KSb (P21/c): calculated and measured properties

### Volume
| source | value | notes |
|---|---|---|
| BEEF-vdW | 40.69 Å³/atom | calculated |
| optB88-vdW | 37.81 Å³/atom | calculated |
| PBEsol | 37.36 Å³/atom | calculated |
| PET-OMat-S (machine-learned potential) | 39.99 Å³/atom | calculated |
| LDA | 35.11 Å³/atom | calculated |
| r2SCAN-L | 38.13 Å³/atom | calculated |
| revPBE | 42.06 Å³/atom | calculated |
| r2SCAN | 38.58 Å³/atom | calculated |
| PET-OMAD-S (machine-learned potential) | 37.23 Å³/atom | calculated |
| PBE0 | 38.74 Å³/atom | calculated |
| PBE | 39.72 Å³/atom | calculated |
| HSE06 | 38.82 Å³/atom | calculated |
| vdW-DF2 | 41.01 Å³/atom | calculated |
| PBE+D3 | 36.84 Å³/atom | calculated |
| expt. | 37.39 Å³/atom | diffraction |

### Band gap
| source | value | notes |
|---|---|---|
| r2SCAN+D4 | 0.95 eV | calculated |
| HSE06 | 1.23 eV | calculated |
| r2SCAN | 0.93 eV | calculated |
| PBEsol-1/2, on the r2SCAN+rVV10 structure | 0.85 eV | calculated |
| LDA | 0.71 eV | calculated |
| LAK | 0.93 eV | calculated |
| r2SCAN with spin-orbit coupling, on the r2SCAN+rVV10 structure | 0.93 eV | calculated |
| r2SCAN+D3 | 0.97 eV | calculated |
| BEEF-vdW | 0.68 eV | calculated |
| PBE0 | 1.83 eV | calculated |
| an optimally tuned hybrid with spin-orbit coupling | 1.39 eV | calculated |
| r2SCAN+rVV10 | 0.94 eV | calculated |
| PBEsol | 0.68 eV | calculated |
| PBE | 0.66 eV | calculated |
| expt. | 0.9 eV | - |

### Density
| source | value | notes |
|---|---|---|
| PBE | 3.355 g/cm³ | calculated |
| LAK | 3.37 g/cm³ | calculated |
| r2SCAN+D3 | 3.58 g/cm³ | calculated |
| r2SCAN+rVV10 | 3.56 g/cm³ | calculated |
| r2SCAN | 3.46 g/cm³ | calculated |
| expt. | 3.571 g/cm³ | LiAs type, single crystal, X-ray density, X-ray diffraction |
| expt. | 3.52 g/cm³ | X-ray |

### Formation energy
| source | value | notes |
|---|---|---|
| r2SCAN+D4 | -0.552 eV/atom | calculated |
| r2SCAN | -0.583 eV/atom | calculated |
| revPBE | -0.444 eV/atom | calculated |
| r2SCANh | -0.595 eV/atom | calculated |
| HSEsol | -0.494 eV/atom | calculated |
| PBE0 | -0.52 eV/atom | calculated |
| rVV10 | -0.471 eV/atom | calculated |
| r2SCAN+rVV10, corrected for spin-orbit coupling | -0.57 eV/atom | calculated |
| PBEsol | -0.421 eV/atom | calculated |
| r2SCAN-L | -0.56 eV/atom | calculated |
| PBE | -0.444 eV/atom | calculated |
| HSE06 | -0.5 eV/atom | calculated |
| rev-vdW-DF2 | -0.464 eV/atom | calculated |
| AM05 | -0.405 eV/atom | calculated |
| expt. | -82.42 kJ/mol, or -0.4271 eV/atom | formation enthalpy, 298.15 K, National Bureau of Standards selected value |
| expt. | -83 kJ/mol, or -0.43 eV/atom | formation enthalpy, 298 K, thermochemical tables |